At the TPSS level, C40 vanadium disilicide (under uniaxial strain of +1% in the [0001] direction) shows a near-Fermi-level density of states (DOS, window half-width ≈ 0.2 eV) of 0.592 states/eV per atom.

At the r2SCAN level, V2Fe3Ni3 (Pmmm) (remark: doubtful) shows a volume per atom of 11.5 Å³ per atom.

At the HSE06+D3 level, C28H26Si2 (P-1) shows a calculated minimum direct band gap of 1.661 eV.

At the r²SCAN-L level, germanium ditelluride (I4/mcm) shows a near-Fermi-level density of states (DOS, window half-width ≈ 0.2 eV) of 0.207 states/eV per atom.

According to LDA, cesium hydride (Pm-3m) has a volume per atom of 24.0 Å³ per atom. Experimentally, CsH (Fm-3m) has a volume of 32.40 Å³/atom (diffraction).

According to r2SCAN, W2Hf3C5 (R-3m) (lattice parameters set to W2Ti3C5 values) has a near-Fermi-level density of states (DOS, window half-width ≈ 0.2 eV) of 0.274 states/eV per atom.

At the PBEsol level, ZnMn2TiO6 (R3) (+1.5% biaxial strain in the (0001) plane, other dimensions held) shows a magnetic moment of 0.20 μB/atom.

According to SCAN, PbSnTeSe (Pmm2) (remark: doubtful: the gap is so narrow that the bands may be crossed or inverted) has a calculated band gap Eg of 0.10 eV.